Simulation summary

formula  symmetry  case  functional  remark  result  experiment
tantalum titanium oxide TaTi3O8  Cmmm  -  GGA-PBE  doubtful: the smearing may have much effect on the result  max. atomic spin moment ms 0.288 μB  -
cobalt zinc vanadium oxide CoZnVO4  P4122  -  r²SCAN  -  max. atomic spin moment ms 2.680 μB  -
lithium cadmium vanadium oxide Li3Cd2VO6  C2/m  -  r²SCAN  -  max. atomic spin moment ms 0.000 μB  -
Gd2Fe5B2C2  C2/m  -  PBE+U  -  max. atomic spin moment ms 7.030 μB  -
manganese cadmium chloride MnCdCl4  -  2D form  vdW-DF  -  max. atomic spin moment ms 4.669 μB  -
CrVO4-type PVO4  -  -3.6% uniaxial strain along [100]  PBEsol0  not the ground state  max. atomic spin moment ms 1.532 μB  unstrained PVO4 (Cmcm): ordered moment = 0.8 μB (for V, 2 K, neutron powder diffraction)
MnPS3  C2/m  -  rev-vdW-DF2  -  max. atomic spin moment ms 4.156 μB  ordered moment = 4.43 μB (monoclinic layered, antiferromagnetic, for Mn, neutron powder diffraction)
strontium lutetium chromium oxide Sr2LuCr3O8  P4/mmm  -  PBE+U  -  max. atomic spin moment ms 2.840 μB  -
scacchite (MnCl2)  -  -  LDA  not the ground state  max. atomic spin moment ms 4.325 μB  -
TiTaO4  P-421m  -  HSE  -  max. atomic spin moment ms 0.856 μB  -
bismuth iron aluminum oxide Bi2FeAlO6  R3  -2% biaxial strain in the (0001) plane  PBE+U  not the ground state  max. atomic spin moment ms 4.109 μB  -
FeGeO3  C2/c  +3% biaxial strain in the (001) plane, other dimensions held  HSE03  -  max. atomic spin moment ms 3.476 μB  -
CrAl2F9  P-3m1  -  PBE+U  -  max. atomic spin moment ms 2.880 μB  -
magnesium cadmium vanadium oxide Mg2CdV2O8  P21/c  -  r²SCAN  -  max. atomic spin moment ms 0.000 μB  -
Mg3FeSi2O8  Pmc21  +1.5% uniaxial strain along [010]  GGA-PBEsol  -  max. atomic spin moment ms 3.572 μB; energy difference ΔE with respect to the unstrained lattice 1.724 meV atom⁻¹; σ (uniaxial, tension positive) 3.713 GPa  -
chromium nitride CrN  I4/mmm  +2.4% biaxial strain in the (100) plane, other dimensions held  GGA-PBEsol  -  max. atomic spin moment ms 2.270 μB; energy difference ΔE with respect to the unstrained lattice 17.97 meV atom⁻¹; average in-plane normal stress (+ tensile, − compressive) 14.04 GPa  unstrained CrN (phase not stated): ordered moment = 2.4 μB (for Cr, 77 K)
α-VSO5  P4/n  spins alternating (100) planes  GGA-PBEsol  -  max. atomic spin moment ms 0.982 μB; total energy referenced to the ferromagnetically initialised calculation 3.15 meV per V atom  -
chromium manganese nickel silicide Cr3Mn3Ni16Si7  P1  -  GGA-PBE  -  max. atomic spin moment ms 3.600 μB  -
lithium copper fluoride Li3CuF6  Pna21  -  LDA+U  -  max. atomic spin moment ms 1.138 μB  -
A-type Gd2O3  -  -  HSE  -  max. atomic spin moment ms 6.847 μB  -
intermetallic Be15Nb6Mn8  Fm-3m  -  GGA-PBE  -  max. atomic spin moment ms 1.830 μB  -
MnGeCl6  R3  -  LDA  -  max. atomic spin moment ms 4.223 μB  -
Mn  Im-3m  -  GGA-PBE  not the ground state  max. atomic spin moment ms 0.812 μB  Mn (γ): ordered moment = 2.3 μB (for Mn, antiferromagnetic state)
cesium magnesium manganese fluoride Cs2MgMnF6  R3m  -  r²SCAN  -  max. atomic spin moment ms 4.620 μB  -
strontium zinc manganese fluoride Sr2Zn2MnF12  P-1  -  r²SCAN  -  max. atomic spin moment ms 2.810 μB  -
copper zirconium tungsten oxide CuZrWO6  P42nm  +2% biaxial strain in the (110) plane  GGA-PBEsol  -  max. atomic spin moment ms 0.668 μB; average in-plane normal stress (+ tensile, − compressive) 5.725 GPa  -
intermetallic SrMnBi2  P4/nmm  -  GGA-PBEsol  -  max. atomic spin moment ms 3.717 μB  SrMnBi2 (I4/mmm): ordered moment = 3.75 μB (for Mn, at 10 K, by neutron diffraction, on a single crystal)
SrMnNiF7  C2  -  r²SCAN  -  max. atomic spin moment ms 3.750 μB  -
vanadium selenide VSe2  -  2D form, on the lattice of VS2  LDA (VWN)  -  max. atomic spin moment ms 0.560 μB  -
strontium lead neodymium oxide SrPbNd4O8  Amm2  +1.5% biaxial strain in the (010) plane  HSE  -  max. atomic spin moment ms 2.896 μB  -
rhodochrosite (MnCO3)  R-3c  -  LDA  not the ground state  max. atomic spin moment ms 4.822 μB  ordered moment = 5 μB (calcite, for Mn)
cubic LaCoO3  Pm-3m  -  AM05  doubtful  max. atomic spin moment ms 1.375 μB  -